tricesium hexafluoroaluminate (Cs3AlF6) in Fm-3m, no. 225 was studied in PBE (remark: without LO-TO splitting), where its highest Γ-point phonon frequency equals 517 cm-1. Within WC, TaRuCoAl in P4mm (+0.75% biaxial strain in the (001) plane) is found to have a mean density of states in a window of roughly ±0.2 eV centred on EF of 0.542 states/eV per atom and an average Fermi velocity of 3.290 10⁵ m/s. GaInN2 in R-3m, no. 166 was studied in GW (G0W0 from PBEsol), where its calculated minimum direct energy gap equals 1.283 eV. Experimentally, In0.5Ga0.5N (alloy, wurtzite, P63mc) has a band gap of 1.75 eV (film, 295 K, optical absorption). Within PBE+D3(BJ), SSe3VW in P3m1, no. 156 (+2% biaxial strain parallel to (0001)) is found to have an εzz (z normal to the (0001) plane) of -0.718 %.